First-principles data

r²SCAN predicts that thallium metaniobate (space group No. 12) has a formation energy per atom of -2.33 eV atom⁻¹.
r²SCAN+U gives MnFeCrTcO6 (space group No. 146) a site magnetic moment (max.) of 4.01 Bohr magnetons, a saturation magnetic polarisation J_s of 0.00 T and a ferromagnetic stabilization energy relative to the lowest competing magnetic order of -146 meV per magnetic atom.
r²SCAN+rVV10 gives BaBe2N2 (space group P4/mbm) a mass per unit volume of 4.56 g/cm^3, an energy above the lowest-energy combination of other phases of 10 meV per atom and an atomization energy per atom of 5.10 eV atom⁻¹.
GGA-PBE predicts that Sr2LuBiO6 (space group P21/c) has a mass per unit volume of 7.28 g/cm^3, an energy above the lowest-energy combination of other phases of -51 meV per atom and an atomization energy per atom of 5.28 eV atom⁻¹.
GGA-PBEsol predicts that silicon(IV) oxide (space group No. 119) has a cell volume per atom of 21.1 Å^3/atom. In experiments on SiO2 (P3221), the volume is 12.56 Å³/atom (diffraction).
r²SCAN+U gives barium nickel tetrafluoride (space group No. 15) a mass per unit volume of 5.22 g/cm^3 and an energy above the lowest-energy combination of other phases of 86 meV per atom.
a learned potential, on a structure that the potential relaxed and DFT didn't predicts that NaB2AsO6 (space group No. 148) has a volume after relaxation with a machine-learning interatomic potential instead of DFT of 9.54 Å^3/atom, a MLFF formation energy E_form of the MLFF-optimised structure without DFT re-optimisation of -2.211 eV atom⁻¹ and an energy relative to competing phases from a machine-learning potential, on a geometry optimized with the potential but not with DFT of 34 meV per atom.
r²SCAN predicts that Ir3HgB2 (space group No. 191) has a shear modulus of 91 GPa and a modulus of elasticity of 243 GPa.
r²SCAN predicts that AlCr3N4 (space group No. 139) has a site magnetic moment (max.) of 2.37 Bohr magnetons, a saturation magnetic polarisation J_s of 0.00 T and a ferromagnetic stabilization energy relative to the lowest competing magnetic order of -224 meV per magnetic atom.
GGA-PBE gives spinel-type beryllium phosphorus nitride a cell volume per atom of 7.7 Å^3/atom.
GGA-PBE gives ScRh2Si (space group No. 62) a cell volume per atom of 15.5 Å^3/atom.
r²SCAN+U fit to orders, Monte Carlo gives AgCoF4 (space group Cmmm) a Néel temperature from energy mapping of 50 K.
r²SCAN gives Ni6GaGe2 (space group No. 189) a magnetization M of 0.00 μB/atom.
r²SCAN gives rubidium orthovanadate (space group No. 31) a magnetization M of 0.00 μB/atom.
r²SCAN+U gives FeO (space group Fddd) a mass per unit volume of 3.86 g/cm^3 and an energy above the lowest-energy combination of other phases of 128 meV per atom. Measurements on FeO (wüstite, Fm-3m) find a density of 5.9 g/cm³.
HSE gives Mg2NCl (space group R-3m) a formation energy per atom of -1.23 eV atom⁻¹.
r²SCAN+U predicts that NbV(BO3)2 (space group No. 2) has a mass per unit volume of 4.40 g/cm^3 and an energy above the lowest-energy combination of other phases of 51 meV per atom.
r²SCAN+rVV10 predicts that La5Ge3 (space group C2/m) has a site magnetic moment (max.) of 0.09 Bohr magnetons, a saturation magnetic polarisation J_s of 0.00 T, an abs(P(E_F)) of 0.0 % and a ferromagnetic stabilization energy relative to the lowest competing magnetic order of -9 meV per magnetic atom.
r²SCAN predicts that caesium silver antimony bromide double perovskite has a mass per unit volume of 4.56 g/cm^3, an energy above the lowest-energy combination of other phases of -4 meV per atom and an atomization energy per atom of 2.72 eV atom⁻¹.
HSE predicts that Bi2O2S (space group Pnnm) has a formation energy per atom of -0.89 eV atom⁻¹.
r²SCAN gives ZrMnCu2Be2 (space group Cmmm) a calculated E_g of 0.00 eV.
r²SCAN+rVV10 predicts that La2BrCl2 (space group No. 12) has a cell volume per atom of 32.8 Å^3/atom.
r²SCAN+U predicts that Sr4Fe4O11 (space group No. 12) has a magnetization M of 0.00 μB/atom.
r²SCAN+rVV10 gives EuAg2SnSe4 (space group No. 23) a formation energy per atom of -0.78 eV atom⁻¹.
r²SCAN predicts that BaLaCuS3 (space group No. 62) has a cell volume per atom of 23.8 Å^3/atom.
r²SCAN predicts that Ag2O2(CO3) (space group Imm2) has a cell volume per atom of 15.9 Å^3/atom.
r²SCAN gives Ru2ZrGe (space group No. 225) a mass per unit volume of 9.98 g/cm^3, an energy above the lowest-energy combination of other phases of -21 meV per atom and an atomization energy per atom of 6.20 eV atom⁻¹.
r²SCAN+rVV10 gives Hg5W3S6 (space group No. 157) a magnetization M of 0.00 μB/atom.
r²SCAN predicts that Ba2TaMoO6 (space group No. 123) has a formation energy per atom of -2.93 eV atom⁻¹.
optB86b-vdW predicts that yttrium oxide chloride (space group No. 59) has a cell volume per atom of 21.9 Å^3/atom. In experiments on YOCl (P4/nmm), the volume is 16.75 Å³/atom (diffraction).
r²SCAN gives Li7Sn (space group No. 225) a cell volume per atom of 19.0 Å^3/atom.
r²SCAN predicts that CsNa2Zn3As3 (space group No. 193) has a cell volume per atom of 25.9 Å^3/atom.